compound  symmetry  case  theory  remark  result  experiment
BaCa3Zn2  P4mm  on the lattice of BaSr3Zn2  PET-OMat-S (machine-learned potential)  without LO-TO splitting  ω_max(Γ) 132 1/cm  -
Cs2Li4Br5Cl  I-42m  -  PET-OMAD-S (machine-learned potential)  -  Hill shear modulus 8.38 GPa; modulus of elasticity (Hill average) 21.94 GPa; highest phonon frequency at q = 0 for the cell used in the calculation 372.4 1/cm; E_mix (ref. CsLi₂Br₃ and CsLi₂Cl₃, both P4̄m2) -4.263 meV per atom; polycrystalline Poisson's ratio ν (Hill average) 0.310; speed of sound (longitudinal, polycrystalline) 2.911 km/s  -
Zn₃Hg₂Pt  P4/mmm  -  LDA  -  mean density of states in a window of roughly ±0.2 eV centred on EF 0.313 states/eV per atom  -
Au3Zn2Al  Cmmm  at 10 GPa  r2SCAN+SOC  -  mean density of states in a window of roughly ±0.2 eV centred on EF 0.195 states/eV per atom  -
Pb₂CdS₃  Immm  -1.6% (001) biaxial strain  SevenNet-l3i5 (machine-learned potential)  -  average volume per atom 24.5 Å³ per atom  -
Fe₃Ge  Fm3̄m  +1% (110) biaxial strain  PBEsol  -  lowest Γ-point phonon frequency excluding acoustic modes (imaginary reported as negative) 209.2 1/cm  -
BaSnAs  P21/m  -  r2SCAN  -  E_form -0.75 eV/atom  -
B2 ScAl  Pm-3m  -  MS-B86bl  -  theoretical band-gap energy 0.00 eV  -
GaScN₂  Pmmn  -  r2SCAN+rVV10  doubtful: it includes the strain energy of another functional's geometry  E_form -1.26 eV/atom  -
RuMnCo₂Sc₂Ge₄  C222  -  LDA  not the ground state  magnetic moment 0.08 μ_B/atom  -
WMoSrBaO₈  I4̄m2  -  r2SCAN  doubtful  orientationally averaged effective hole mass (harmonic average) 2.580 m_e  -
Sn₂CuAu₂Co  Immm  uniaxial strain ∥ [100]: -0.75%  TASK  not the ground state  theoretical band-gap energy 0.00 eV  -
ZnHg₄S₅  I4̄m2  -  optPBE-vdW  -  average volume per atom 25.9 Å³ per atom  -
RuW  Pmma  -  MS-PBEl  -  E_form 0.07 eV/atom  -
Sb₂O₃  P2₁/c  -3.6% (010) biaxial strain, out-of-plane dimension fixed  TASK  -  theoretical band-gap energy 3.20 eV  unstrained Sb2O3 (senarmontite, Fd-3m): band gap = 4.2 eV
MoAs₂  C2/m  -  MACE-MPA-0 (machine-learned potential)  without LO-TO splitting  ω_max(Γ) 254 1/cm  -
4H-Ge  P63/mmc  -2.4% uniaxial strain along [11-20]  PBEsol  -  average volume per atom 22.7 Å³ per atom  unstrained Ge (Fd-3m): volume = 22.64 Å³/atom (298 K, diffraction)
CoFe₃Nb₂  R3̄m  -  PBEsol  -  a 4.684 Å; unit cell dimension c 11.75 Å; volumetric mass density 9.195 g/cm^3; average nearest-neighbor distance 2.485 Å  -
GaAgZr₄  I422  under uniaxial strain of -2.4% in the [100] direction, other dimensions fixed  r2SCAN  -  average nearest-neighbor distance 2.794 Å; shortest center-to-vertex distance in the Ag coordination polyhedron 2.586 Å; maximum distance from Ag to its first-shell neighbors 2.920 Å  -
KSeAsS  Cc  -  AM05  -  E_form -0.61 eV/atom  -
AuLiAg₆Pt₄  I4/mmm  -  MACE-MPA-0 (machine-learned potential)  -  average volume per atom 16.7 Å³ per atom  -
CdSr₂Br₆  P3̄1m  at a pressure of 1.5 GPa  r2SCAN  -  theoretical band-gap energy 3.64 eV  -
BiSrBaSbO₆  R3  -  LC-ωPBE  -  lowest Γ-point phonon frequency excluding acoustic modes (imaginary reported as negative) 53.18 1/cm  -
Ru₃Si₂  P3̄m1  -  PBEsol  -  electron-phonon resistivity at 300 K 24.3 micro-ohm cm  -